First-principles data

With r2SCAN meta-GGA, we obtain for monoclinic Ta₂W₃Si₁₀ (space group C2/m, #12) an elastic shear modulus of 178 GPa and a modulus of elasticity in tension of 419 GPa. With r2SCAN meta-GGA, we obtain for tetragonal Os₂IrSi₄ (space group I4₁/a, #88) an enthalpy of formation of -0.38 eV/atom. With r2SCAN, for one domain at 0 K, we obtain for monoclinic MgAl₄HfN₆ (space group Cm, #8) an absolute value of the piezoelectric charge constant d_33 along the c axis of 13.1 pC/N. Calculations on orthorhombic CoPN₂ (space group Fdd2, #43) with r2SCAN meta-GGA yield a D_calc of 5.17 g/cc, an energy relative to the most stable decomposition products of 127 meV per atom and a crystal binding energy relative to isolated atoms of 4.61 eV/atom. With r2SCAN meta-GGA, we obtain for monoclinic PdPo₇O₁₆ (space group C2, #5) a compression modulus of 67 GPa. With r2SCAN+rVV10, we obtain for rhombohedral CaGd₂ThAs₄ (space group R3̄m, #166) a D_calc of 6.98 g/cc and an energy relative to the most stable decomposition products of 55 meV per atom. With r2SCAN meta-GGA, we obtain for tetragonal Mg₃Bi₂ (space group P4₂/nmc, #137) a compression modulus of 34 GPa. In the lab, Mg3Bi2 (P-3m1) shows a bulk modulus of 38.4 GPa (resonant ultrasound spectroscopy). With r2SCAN meta-GGA, we obtain for trigonal Li₂Cu₅Zn₅ (space group P3m1, #156) a D_calc of 7.30 g/cc, an energy relative to the most stable decomposition products of 19 meV per atom, a crystal binding energy relative to isolated atoms of 2.62 eV/atom and a N(E_F) of 0.27 per eV per atom. Calculations on the hexagonal InNb₃S₆(0001) surface (space group P6₃22, #182) with r2SCAN meta-GGA yield a surface energy σ of 0.09 J/m². Calculations on orthorhombic BaCu₂SnTe₄ (space group Ama2, #40) (temperature: 300, bands: hse06, carriers: holes, doping: 19) with phonons at Γ and the response to a field (r2SCAN+rVV10) yield a low-frequency dielectric constant used as input to AMSET of 14.2 and an effective PO phonon energy ħω_PO of 16 meV. With r2SCAN meta-GGA, we obtain for Si2O3 (space group R-3c) (gap: HSE06, wavelength: 589, thickness: 500) a calculated E_P at the smallest direct gap of 3.97 eV. With r2SCAN+rVV10, we obtain for orthorhombic Zn₃Ru₈Te₁₉ (space group Cmc2₁, #36) an enthalpy of formation of -0.38 eV/atom. With r2SCAN meta-GGA, we obtain for CaPd5 (space group P6/mmm) a D_calc of 8.85 g/cc, an energy relative to the most stable decomposition products of 8 meV per atom, a crystal binding energy relative to isolated atoms of 4.14 eV/atom and a N(E_F) of 0.89 per eV per atom. Calculations on cubic SrAlO₃ (space group Pm3̄m, #221) with G₀W₀@r2SCAN yield a G0W0/r2SCAN relative band narrowing at E_F of 12 %, a G0W0 occupied bandwidth (r2SCAN starting point) of 8.71 eV and a G0W0 quasiparticle weight at the Fermi level (r2SCAN starting point) of 0.48. With DFT (PBEsol), we obtain for orthorhombic YSc₂O₄ (space group Cmcm, #63) a volume per atom of 11.6 Å³/atom. Calculations on orthorhombic Zn₂CoO₃ (space group Imm2, #44) with r2SCAN meta-GGA yield an elastic shear modulus of 39 GPa and a modulus of elasticity in tension of 107 GPa. Calculations on stannite Cu₂HgSiTe₄ (space group I4̄2m, #121) (temperature: 600, bands: hse06, carriers: holes, doping: 19) with strained cells' stresses (r2SCAN) yield a longitudinal elastic constant c_l (input to AMSET) of 95 GPa. With Meep, on r2SCAN+rVV10 with the gap of HSE06, we obtain for LiScSb4O8 (space group P-4b2) a wire-grid extinction ratio (ER) at λ = 193 nm of 41.8 dB and a wire grid polarizer transmission (193 nm) of 29 %. With MPB, on r2SCAN+rVV10 with the gap of HSE06, we obtain for Ga3Al6Sb5As4 (space group Imm2) (remark: the shortest wavelength that was tried) a minimum wavelength for anomalous GVD in a waveguide of 1270 nm. With r2SCAN meta-GGA, we obtain for cubic MnCo₂As (space group Fm3̄m, #225) a D_calc of 8.72 g/cc, an energy relative to the most stable decomposition products of 60 meV per atom, a crystal binding energy relative to isolated atoms of 4.08 eV/atom and a N(E_F) of 0.28 per eV per atom. Calculations on orthorhombic Sr₂WO₅ (space group Pnma, #62) with r2SCANh yield an enthalpy of formation of -2.94 eV/atom. With r2SCAN meta-GGA, we obtain for rhombohedral CaGeO₃ (space group R3̄, #148) an elastic shear modulus of 71 GPa and a modulus of elasticity in tension of 185 GPa. Experiment gives CaGeO3 (Pnma) a shear modulus of 109.5 GPa (ultrasonic interferometry with synchrotron X-rays). With r2SCAN meta-GGA, we obtain for the tetragonal Zr₆N₅(001) surface (space group P4/mmm, #123) a surface energy σ of 1.54 J/m². Calculations on triclinic Mg₂Ga₂(CN₂)₅ (space group P1̄, #2) with r2SCANh yield a calculated energy band gap of 3.83 eV.